Computed values

## chalcopyrite magnesium silicon nitride, under 20 GPa pressure
LDA results
volume: 9 Å³ per atom

## chalcopyrite copper indium sulfide [I$\bar{4}$2d]
GGA-PBEsol results
volume: 21 Å³ per atom
experiment: volume = 21.22 Å³/atom (diffraction)

## ordered Ta$_{0.25}$Nb$_{0.75}$ [Cmcm]
BEEF-vdW results
volume: 18 Å³ per atom

## PtRuMoNb [Pmmm]
r²SCAN results
volume: 15 Å³ per atom

## Ge$_{2}$SnTe$_{4}$ [C2/m]
PET-OMAD-S (machine-learned potential) results
volume: 29 Å³ per atom

## InPdLi$_{2}$ [F$\bar{4}$3m]
r²SCAN results
volume: 16 Å³ per atom

## Ce3FeN [Pm-3m]
GGA-PBEsol results
remark: not the ground state
volume: 21 Å³ per atom

## ZrAu [P4/nmm]
HSE06 results
volume: 20 Å³ per atom

## Ti2Pt2GeSi [P-4m2]
TPSS results
volume: 17 Å³ per atom

## Zn$_{2}$Hg$_{4}$S$_{3}$Se$_{3}$ [P3m1], (0001) in-plane biaxial strain of -2.25%
PET-OMAD-S (machine-learned potential) results
volume: 24 Å³ per atom

## AlCu$_{2}$Ta [Fm$\bar{3}$m]
GGA-PBEsol results
volume: 14 Å³ per atom

## kesterite-type ZnCu$_{2}$GeTe$_{4}$, (110) in-plane biaxial strain of +1%
LDA results
volume: 27 Å³ per atom

## HfMoS3Te [P3m1]
r2SCAN+D3(BJ) results
volume: 21 Å³ per atom

## AlCu$_{2}$Pt [P4/mmm]
vdW-DF results
volume: 14 Å³ per atom

## AlHfC$_{2}$ [P4/mmm], [001] axis strained uniaxially by -1.2%
PET-MAD-S 1.6 (machine-learned potential) results
volume: 11 Å³ per atom

## ZrTaS$_{3}$Te [P3m1]
rVV10 results
volume: 23 Å³ per atom